Computed values

- ordered Ga0.75In0.25Sb (No. 160): WC average volume per atom 31 A^3/atom
- PbGeNAs (P3m1): GGA-PBE average volume per atom 20 A^3/atom
- Zn3Al5 (No. 10): r2SCAN meta-GGA average volume per atom 15 A^3/atom
- CdI2-type HfS2: DFT-LDA average volume per atom 20 A^3/atom
- CdHg2Zn2S5 (Imm2), +0.75% biaxial strain in the (010) plane: r2SCAN meta-GGA average volume per atom 23 A^3/atom
- Yb2SO (No. 123), (001) biaxial strain, ε = -2%: r2SCAN meta-GGA average volume per atom 17 A^3/atom
- B4N3P (No. 156): DFT-LDA average volume per atom 7 A^3/atom
- ordered ScIn0.5Ga0.5O3 (No. 187): SevenNet-0+D3(BJ) (machine-learned potential) average volume per atom 12 A^3/atom
- beta-Si3N4, (0001) biaxial strain, ε = -0.8%: r2SCAN meta-GGA average volume per atom 10 A^3/atom [experimental value: unstrained Si3N4 (P63/m): volume 10.39 Å³/atom (150 K, diffraction)]
- 19H-SiC (P3m1): r2SCAN meta-GGA average volume per atom 10 A^3/atom [experimental value: volume 10.34 Å³/atom (diffraction)]
- Ga4Al3As7 (No. 8), (100) biaxial strain, ε = -2.4%: DFT-LDA average volume per atom 22 A^3/atom
- SnMoSe3Te (No. 156): PBE+D3(BJ) average volume per atom 24 A^3/atom